Task: estimate the CHGNet 0.3.0 (machine-learned potential) result for WGe2 [#139] (+1% (100) biaxial strain, out-of-plane dimension fixed).
Answer: strain-induced change in total energy 4.293 meV per atom and average in-plane normal stress (+ tensile, − compressive) 3.835 GPa

Task: estimate the PBE result for Mg2GeSiO6 [#146] (remark: doubtful: it includes the strain energy of another functional's geometry).
Answer: formation energy from the elements -2.4 eV per atom

Q: What does RPBE give for CoNi2Si6 [#71] ((001)-plane biaxial strain: -0.75%)?
A: The DOS at EF is 0.141 states/eV per atom.

Q: What does r²SCAN+rVV10 give for GeSb2S2Te2 [#119]?
A: The calculated band gap is 0.0 eV.

Measurements on CuInO2 (R-3m) find a volume of 13.60 Å³/atom (diffraction).
Q: What does PBE give for delafossite CuInO2?
A: The mean atomic volume is 14 A^3/atom.

Q: What does PBE give for MnS [#166] (-2.25% (0001) biaxial strain, out-of-plane dimension fixed)?
A: The avg. NN distance rNN is 2.527 Å, the d_min(Mn–first shell) is 2.527 Å and the longest Mn–neighbour distance in the first coordination sphere is 2.527 Å.

Experiment gives unstrained Ta3AlC2 (P63/mmc) a volume of 13.18 Å³/atom (293 K, diffraction).
Q: What does PBE give for Ta3AlC2 MAX phase (uniaxially strained by +1% along [1-100])?
A: The mean atomic volume is 13 A^3/atom.

Task: estimate the PBE+D3 result for Sn2GeSb [#8].
Answer: mean atomic volume 26 A^3/atom

Task: estimate the r2SCAN result for SrNi2Ag3 [#191] (remark: doubtful).
Answer: density of states within about 0.2 eV of the Fermi energy 0.498 states/eV per atom

Q: What does PW91 give for γ''-NbNi3 [I4/mmm]?
A: The calculated band gap is 0.0 eV.

Q: What does HSE06 give for delafossite CuAlO2 [#166]?
A: The calculated band gap is 3.3 eV.

Task: estimate the HSEsol result for AlB2As3 [#38].
Answer: calculated lowest direct band-gap energy E_dir 1.285 eV

Task: estimate the HSE06@PBE result for a two-dimensional (2D) nanosheet of Sn2GeSe6 (+1.5% in-plane biaxial strain).
Answer: calculated band gap 1.1 eV

Task: estimate the PBE result for NbWV2O8 [#35] ((100)-plane biaxial strain: -1.2%).
Answer: net magnetic moment μ 0.2 μB per atom

Task: estimate the PBEsol result for KScHf2O6 [#38].
Answer: calculated band gap 3.4 eV

Task: estimate the PBEsol result for Si3GeO8 [P1].
Answer: calculated band gap 4.9 eV